## Ir$_5$Sc$_4$Y [P4/mmm]
SevenNet-l3i5 (machine-learned potential) results
VRH shear modulus G: 32.99 GPa
E$_{VRH}$: 92.42 GPa
elastic constant C$_{11}$: 165.8 GPa
elastic constant C$_{12}$: 145.8 GPa
elastic constant C$_{13}$: 147.1 GPa
elastic constant C$_{33}$: 192.4 GPa

## MoBi$_2$O$_6$ [P4$_2$/mnm]
HSE06 hybrid DFT results
calculated largest E$_g$ near the Fermi energy: 1.653 eV
calculated HOMO-LUMO energy gap ΔE$_{HL}$: 1.653 eV
expt.: MoBi2O6 (orthorhombic Aurivillius (gamma), Pca21): band gap 2.48 eV (powder, UV-vis diffuse reflectance)

## NbRhNi2 [Pmmn], (001) surface, 13.8 Å film
r²SCAN+rVV10 results
vacuum work function: 4.69 eV

## rock salt PbSe, tantalum-on-lead substitution, on 1 of 16 sublattice sites
MS-PBEl results
remark: doubtful: the moment doesn't fit the electron count, so bands are partly filled on this k-mesh
total magnetic moment per cell: 2.001 μB
max. atomic spin moment m$_s$: 1.230 μB

## CeSn [P63/mmc], (10-10) surface, 7.5 Å film
HSE06 hybrid DFT results
electron affinity (EA): 4.04 eV

## Pt$_4$Ta [I4/m], (001) face, 11.7 Å thick film
r2SCAN meta-GGA results
vacuum work function: 5.07 eV

## La$_2$BaS$_4$ [Cmcm], neutral vacancy on the sulfur sublattice (next to 3 La), 28-atom supercell, referenced to the pure elements
r²SCAN+D4 results
E$_f$: 4.86 eV

## Sr2CuO2ClI [I4mm]
r2SCAN meta-GGA results
ΔH$_f$: -2.19 eV atom⁻¹

## FePt4Ni3 [I4/mmm]
r2SCAN meta-GGA results
density of states within about 0.4 eV of the Fermi energy: 0.820 states/eV per atom
spin polarization near E$_F$: -59.73 %
max. atomic spin moment m$_s$: 3.449 μB

## AlGa$_8$Pd$_6$ [R$\bar{3}$], (0001) face, 10.3 Å thick film
r2SCAN meta-GGA results
surface energy σ: 1.28 J/m²

## Zn$_3$CdSe$_2$Te$_2$ [Cm], (010) face, 6.3 Å thick film
r²SCAN+D3(BJ) results
ionization energy: 5.85 eV

## Zr$_5$Sc$_4$ [I4/mmm], (101) face, 8.1 Å thick film
PET-MAD-S 1.6 (machine-learned potential) results
surface energy σ: 1.60 J/m²

## Cu$_2$Mg$_2$Ca [I4/mmm], (100) face, 6.2 Å thick film
r²SCAN+D3(BJ)-ATM results
density of states within about 0.2 eV of the Fermi energy: 0.446 states/eV per atom

## MoIr5 [C2/m]
r²SCAN+D3(BJ)-ATM results
ΔH$_f$: -0.20 eV atom⁻¹

## RbFrSb$_3$ [Fmmm], tin-on-antimony substitution (site 1 of 2), on 1 of 18 sublattice sites
r2SCAN meta-GGA results
a: 9.694 Å
unit-cell edge length c: 17.99 Å
mean dopant-site bond length (CN = 2): 2.789 Å
relative change in volume per atom: 0.579 %

## AlInN$_2$ [Pna2$_1$], (100) face, 8.6 Å thick film
r2SCAN meta-GGA results
surface energy σ: 1.83 J/m²

## Ni$_2$PtFe$_2$Mn [P4mm], (110) face, 7.4 Å thick film
HISS results
remark: not the ground state; doubtful
vacuum work function: 4.33 eV

## InSb$_2$Te$_4$, neutral vacancy on the indium sublattice in a sheet, cell size N$_{atoms}$ = 28
r2SCAN meta-GGA results
vacuum work function: 4.52 eV

## Al$_4$CuNi$_2$ [R3m], neutral copper antisite on the nickel site (next to 3 Al, 3 Cu and 6 Ni), 28-atom supercell, referenced to the pure elements
HSE06 hybrid DFT results
remark: doubtful: it includes the strain energy of another functional's geometry
E$_f$: 0.13 eV

## B2 RuSi, indium-on-ruthenium substitution, on 1 of 16 sublattice sites
r2SCAN meta-GGA results
a: 2.943 Å
mean dopant-site bond length (CN = 8): 2.671 Å
relative change in volume per atom: 2.748 %

## Ag$_{16}$Ca$_6$N [Im$\bar{3}$m], neutral silver self-interstitial, cell size N$_{atoms}$ = 46
MGGAC results
density of states within about 0.4 eV of the Fermi energy: 0.356 states/eV per atom

## chalcopyrite MgGeAs$_2$
r²SCAN+rVV10 results
calculated largest E$_g$ near the Fermi energy: 1.255 eV
calculated HOMO-LUMO energy gap ΔE$_{HL}$: 1.255 eV

## EuRu₂As₂ [I4/mmm]
DFT (PBEsol) results
average volume per atom: 17.9 Å3/atom

## InCu$_2$Pd$_8$ [C2/m]
r²SCAN+rVV10 results
remark: doubtful: it includes the strain energy of another functional's geometry
ΔH$_f$: -0.23 eV atom⁻¹

## Ca2MnO4, (010) film, about 14 Å thick (on the ordered crystal's own axes)
DFT (PBEsol) results
ionization energy: 4.00 eV

## PtSe$_2$ [R$\bar{3}$m], two-dimensional crystal, 5L
v2-sregTM results
ionization energy: 5.11 eV

## Ga$_3$In$_3$AsSb$_5$ [P3m1]
GAM results
calculated HOMO-LUMO energy gap ΔE$_{HL}$: 0.000 eV

## Zr6CoSe2 [P31m], neutral H interstitial, 27-atom cell, from the pure elements
mBEEF results
remark: doubtful: it includes the strain energy of another functional's geometry
E$_f$: -0.18 eV

## Mo$_2$W$_4$NbTa [P$\bar{4}$m2], neutral boron at an interstitial site, 32-atom supercell, referenced to the pure elements
HSE06 hybrid DFT results
remark: doubtful: it includes the strain energy of another functional's geometry
E$_f$: 1.67 eV

## YbNi2Si2 [I4/mmm], (100) surface, 7.8 Å film
MS1 results
remark: doubtful
density of states within about 0.2 eV of the Fermi energy: 0.446 states/eV per atom

## Ga$_9$Ir$_2$Y$_3$ [C2/m], indium-on-gallium substitution (8-fold site), on 1 of 18 sublattice sites
r2SCAN meta-GGA results
a: 13.10 Å
cell parameter along the b axis: 9.579 Å
unit-cell edge length c: 4.224 Å
mean dopant-site bond length (CN = 8): 2.787 Å
relative change in volume per atom: 1.730 %

## LaRu2Sb2, (101) film, about 8 Å thick (on the ordered crystal's own axes)
MS0 results
vacuum work function: 4.47 eV